When the LaMgRh (1 0 1) surface [Pnma, orthorhombic] (terminated by Mg over Rh) is calculated with r2SCAN, the tensile surface stress τ averaged over in-plane directions is 0.8 N/m.
When V_Ba in BaTa6O16 [Amm2, orthorhombic] (in the growth regime where the defect forms most readily) is calculated with r2SCAN with HSE06 band edges (remark: By its imaginary polar vibration the perfect crystal would distort at 0 K, and these numbers are for the undistorted form), the formation energy (EF = Eg/2) is -0.29 eV.
We ran r2SCAN on the (010) surface of CaZn3F8 [Cm] (ending in CaZn3F8 over CaZn3F8) and found that its Δz of surface Ca (positive away from the slab center) is -0.24 Å.
We ran DD-RSH-CAM on Si on Al's site in InAl3N4 [Cm] (site 2a at 0.5 0 0.5) and found that its (+1/0) CTL above the VBM is 4.05 eV and its (+1/0) CTL below the CBM is 0.04 eV.
When Ge vacancy in LiGeBO4 [I-4] is calculated with r2SCAN with HSE06 band edges, the number of unpaired electrons in the +4 charge state is 2, the number of unpaired electrons in the +3 charge state is 1, the number of unpaired electrons in the +2 charge state is 2, the number of unpaired electrons in the +1 charge state is 1, the number of unpaired electrons in the 0 charge state is 0.00 and the number of unpaired electrons in the -3 charge state is 1.
When Ga_Sn in Sn(IO3)4 (stannic iodate) [P-1, triclinic] (Δμ from equilibrium with the host's decomposition products) is calculated with r2SCAN+rVV10 with HSE06 band edges, the formation energy (EF = Eg/2) is 0.15 eV.
When the (101) surface of SrCu9Sn4 [I4/mcm] (ending in Sr over Cu and, on the other side, ending in Cu over Cu and Sn) is calculated with r2SCAN, the average surface energy is 1.11 J/m² and the mean surface stress (fxx + fyy)/2 (tension positive) is 0.6 N/m.
When the (110) surface of ScSnTaO6 [P42nm] (ending in 3 O over Sc2Sn2Ta2O6, from the bulk band edges) is calculated with r2SCAN, the E_vac − E_VBM is 7.8 eV.
When the (W_In + N_O) complex in InGaZnO4 (indium gallium zinc oxide) [P2/m, monoclinic] (alloy in an ordered configuration) is calculated with r2SCAN (remark: N_O–W_In(+7) has rearranged away from the named sites; N_O–W_In(+7) may not be converged; N_O–W_In(+5) is lower with its parts further apart; the host may rearrange around N_O–W_In(+5); N_O–W_In(+5) may not be converged), the (+7/+5) CTL above the VBM is -0.75 eV.
We ran HSE06 on the (V_Si + C_Si) complex in zinc-blende Si0.5Ge0.5 (alloy in an ordered configuration) (remark: C_Si–v_Si can rearrange into a lower defect) and found that its total magnetisation (charge state +1) is 1 μ_B.
We ran r2SCAN+rVV10 on La8CN3 [C2/m, monoclinic] and found that its E_f is -0.8 eV/atom.
When Mg_Li in LiBaAs [P-6m2, hexagonal] is calculated with r2SCAN+rVV10 with HSE06 band edges, the E_ZPL (hole capture, initial charge 0) is 0.95 eV, the relaxation energy E_rel (hole capture, initial charge 0) is 0.38 eV, the avg. phonon energy (h⁺ capture at q = 0) is 28 meV, the S (Huang–Rhys, lower bound) for h⁺ capture at q = 0 is 13.3, the classical energy barrier for hole capture by multiphonon emission at charge 0 is 0.22 eV and the luminescence band maximum for radiative capture of a hole by the defect with charge 0 is 0.57 eV.
When Cr_Li in Li4TaNb3O12 [R3, rhombohedral] (3a position (0, 0, 0.5), optimal growth conditions for forming this defect) is calculated with r2SCAN with HSE06 band edges (remark: further charges may be stable), the formation energy (EF = Eg/2) is -2.66 eV.
We ran r2SCAN on the (001) surface of Bi3NbO7 [C2221] (ending in O over O and BiNb and, on the other side, ending in Bi2O3 over O) and found that its average surface energy is 0.49 J/m² and its mean surface stress (fxx + fyy)/2 (tension positive) is 0.0 N/m.
When Al_Ge in LaGeBO5 (LBGO) [P3_1, trigonal] is calculated with r2SCAN with HSE06 band edges (remark: further charges may be stable), the number of unpaired electrons in the 0 charge state is 1 and the number of unpaired electrons in the -1 charge state is 0.00.
When the Y9Al3O2 (10-10) surface [P-3m1, trigonal] (terminated by a half-occupied layer of Y over YAlO, 2 Y and YAl) is calculated with r2SCAN, the tensile surface stress τ averaged over in-plane directions is 0.5 N/m.
We ran r2SCAN on the (110) surface of UMn2 [Fd-3m] (ending in half a plane of Mn over UMn) and found that its vacuum work function is 3.9 eV.
When the ordered Cd0.125Zn0.875Se (1 0 0) surface [F-43m, cubic] (terminated by a half-occupied layer of Zn over 4 Se) is calculated with r2SCAN, the tensile surface stress τ averaged over in-plane directions is -0.2 N/m.
We ran r2SCAN on the Sm3Ru (1 0 0) surface [Pnma, orthorhombic] (terminated by 2 Sm over Ru) and found that its surface energy σ is 1.1 J/m².
We ran r2SCAN on the Mg2AuAl (10-11) surface [P6_3/mmc, hexagonal] (terminated by Mg over MgAl) and found that its tensile surface stress τ averaged over in-plane directions is 1.1 N/m.
We ran r2SCAN on the L21 Cu2MnSn (1 1 1) surface (terminated by Cu over Mn) and found that its vacuum work function is 4.8 eV.
We ran r2SCAN on LaNiBN [P4/nmm, tetragonal] and found that its cell volume per atom is 13 Å3/atom. Measurements on LaNiBN (P4/nmm) find a volume of 13.29 Å³/atom (diffraction).
When Ba on Hf's site in monoclinic HfO2 [P21/c] is calculated with HSE06 (remark: the host may rearrange around Ba_Hf(0)), the (0/-2) CTL above the VBM is 1.57 eV and the (0/-2) CTL below the CBM is 4.12 eV.
When migration of the Sc_Ga–V_Ga pair in GaAs (gallium monoarsenide) (3- charge state) is calculated with r2SCAN (remark: this method missed its lab check), the ΔEm for three-dimensional migration is 2.04 eV.
When N on O's site in Li8TaNb7O24 [R3] (site 9b at 0.15 0.67 0.72) is calculated with HSE06, the (+3/+2) CTL above the VBM is 2.13 eV and the (+3/+2) CTL below the CBM is 3.00 eV.
When As at infinite dilution in WC-type zirconium monotelluride is calculated with r2SCAN (remark: it replaces Te), the solution enthalpy at the solid solubility limit is 0.21 eV and the change in volume on solute incorporation is -7.6 Å³ per solute atom.
We ran r2SCAN+rVV10 on the Pb2CdO2Cl2 (2 0 -3) surface [C2/m, monoclinic] (terminated by Cl over O) and found that its surface energy σ is 0.4 J/m².
We ran r2SCAN on the 3R-silver aluminium oxide (01-12) surface (terminated by O over AgAl) and found that its Δz of surface O (positive away from the slab center) is -0.07 Å.
We ran r2SCAN+rVV10 on the (11-20) surface of MgZnSe2 [P3m1] (ending in MgZnSe2 over MgZnSe2) and found that its surface energy σ is 0.5 J/m².
We ran r2SCAN with HSE06 band edges on V_O in beta-La2WO6 (4a (0.17, 0.3, 0.25)) (remark: further charges may be stable) and found that its photoluminescence linewidth at 300 K for recombination of a valence-band hole with the defect in charge state +1 is 0.73 eV.
We ran r2SCAN on the (101) surface of MgRh4 [I4/m] (ending in Rh over Rh, Rh and Rh) and found that its vacuum work function is 4.7 eV.
When Y_Cd in CdInAsS [R3m, rhombohedral] (in the growth regime where the defect forms most readily) is calculated with r2SCAN+rVV10 with HSE06 band edges, the defect formation energy of the +1 charge state for EF at the valence band edge is 0.58 eV and the defect formation energy of the 0 charge state for EF at the valence band edge is 1.49 eV.